## BaNb2O6 (space group C2/m)
DD-PBE0+SOC results
computed band gap: 5.82 eV
expt.: BaNb2O6 (C2221): band gap = 3.84 eV (powder, diffuse reflectance)

## Tl4Pt2S2TeSe (space group Cm), on the lattice of Cs4Pt2S2TeSe
GGA-PBEsol results
mean distance to the nearest neighbour: 2.693 Å
mean distance from the Tl site to its first shell of neighbours: 3.607 Å

## Mg₃Pd₄Zn₂ (space group P-3m1, no. 164)
r2SCAN+SOC results
density of states within about 0.2 eV of the Fermi level: 0.301 states/eV per atom

## KLa2FeO6 (space group R-3)
r²SCAN results
formation energy: -2.54 eV/atom

## V₂MoRu (space group P4/mmm, no. 123)
MACE-MPA-0 (machine-learned potential) results
bulk modulus: 265 GPa

## ZrTaSnSe₆ (space group P3m1, no. 156)
rVV10 results
density of states within about 0.2 eV of the Fermi level: 0.323 states/eV per atom

## zinc-blende beryllium telluride, +1.12% shear strain between [110] and [001]
LDA results
computed smallest direct gap: 3.462 eV
expt.: unstrained BeTe (F-43m): smallest direct gap = 4.1 eV (298 K)

## MgTiCu₄ (space group F-43m, no. 216)
SevenNet-l3i5 (machine-learned potential) results
longitudinal speed of sound in a polycrystal: 5.242 km/s
transverse speed of sound in a polycrystal: 2.638 km/s
elastic Debye temperature: 366.7 K